Calculated properties

Q: What does PBEsol give for Cs3KAu2P2 [#6]?
A: The average volume per atom is 32 Å³ per atom.

Q: What does r²SCAN give for GaAl6As7 [#119]?
A: The average volume per atom is 23 Å³ per atom.

Task: estimate the HSE06 result for Ba2P [#225].
Answer: average volume per atom 37 Å³ per atom

Q: What does PET-MAD-S 1.6 (machine-learned potential) give for Cd3Be3Se5Te [#156]?
A: The average volume per atom is 24 Å³ per atom.

Task: estimate the r²SCAN result for AlB5P5As [#6] (+2% uniaxial strain parallel to [010]).
Answer: average volume per atom 14 Å³ per atom

Q: What does HSE06 give for rock-salt indium phosphide [#225]?
A: The average volume per atom is 21 Å³ per atom.
In the lab, InP (F-43m) shows a volume of 25.41 Å³/atom (diffraction).

Q: What does r²SCAN give for Nb3Rh [#223] (+0.5% uniaxial strain parallel to [110])?
A: The average volume per atom is 17 Å³ per atom.
Measurements on unstrained Nb3Rh (Pm-3n) find a volume of 16.73 Å³/atom (diffraction).

Task: estimate the PBEsol result for Au3NbTe4 [#215] (ε_biax = -1% in the (110) plane).
Answer: average volume per atom 29 Å³ per atom

Task: estimate the r²SCAN+D3(BJ) result for AgCuScAlS4 [#82].
Answer: average volume per atom 21 Å³ per atom

Q: What does HSE06 give for LaPdGa2Si [#44]?
A: The average volume per atom is 19 Å³ per atom.

Q: What does PBEsol give for Ti2In [#63]?
A: The average volume per atom is 18 Å³ per atom.

Task: estimate the CHGNet 0.3.0 (machine-learned potential) result for Bi5SbWO12 [#1].
Answer: average volume per atom 16 Å³ per atom

Task: estimate the PBEsol result for Ta2WMoN4 [#25].
Answer: average volume per atom 10 Å³ per atom

Q: What does OFR2 give for Ba4TeO3 [Pm-3m]?
A: The average volume per atom is 28 Å³ per atom.

Task: estimate the PET-OMAD-S (machine-learned potential) result for Ti3NbPt2 [#123].
Answer: average volume per atom 16 Å³ per atom

Q: What does r²SCAN give for Zr3Nb3C4 [C2]?
A: The average volume per atom is 14 Å³ per atom.